Compound; Theory; Atomic volume [Å³ per atom]; experiment
α-LiGaO2; PET-MAD-S 1.6 (machine-learned potential); 8.8; LiGaO2 (Pna21): volume 10.75 Å³/atom (diffraction)